First-principles data

Formula  Symmetry  experiment  Theory  Mean atomic volume [A^3/atom]
Sc6ZrSn  P4/mmm  -  DFT-r2SCAN  23.9
C14H12O3  P-1  -  r2SCAN+rVV10  9.6
YSc3Mg4  P4/mmm  -  DFT-r2SCAN  24.4
NaSc3Cl8  R-3m  -  r2SCAN+rVV10  23.6
C14H9BrO3S  P21  -  r2SCAN+rVV10  10.7
Nd2MgGe2  P4/mbm  -  DFT-r2SCAN  24.5
SrIrPdGa2  I-4m2  -  DFT-r2SCAN  19.4
Fe2Ir9Zn  P4/mmm  -  DFT-r2SCAN  13.9
AuSeO4  P-1  -  r2SCAN+rVV10  15.3
Ni3CuGa2  P4/mmm  -  DFT-r2SCAN  11.6
MgCrV(PO4)2(OH)2  P-1  -  r2SCAN+U  10.3
La5S8  I-4  -  r2SCAN+rVV10  25.5
Au2SeCl2  P-1  -  r2SCAN+rVV10  23.2
Ta2CoNi6  C2/m  -  DFT-r2SCAN  11.9
CuNiRhO4  Imma  -  r2SCAN+U  10.6
Heusler Co2MnGa  Fm-3m  -  DFT-r2SCAN  11.4
RhIr  C2/m  -  DFT-r2SCAN  13.9
LaSnGe2  P4/mmm  -  DFT-r2SCAN  23.8
AgMgHg2F8  P-1  -  DFT-r2SCAN  13.7
Zr2Rh5InB2  P4/mbm  -  DFT-r2SCAN  14.1
CaHfAu4  P4/mmm  -  DFT-r2SCAN  19.5
Ti4CuC3  P63/mmc  -  DFT-r2SCAN  11.5
Ti4O7  C2/m  Ti4O7 (P-1): volume 10.57 Å³/atom (diffraction)  r2SCAN+U  12.7
NiRhO4  P2/m  -  r2SCAN+U  9.8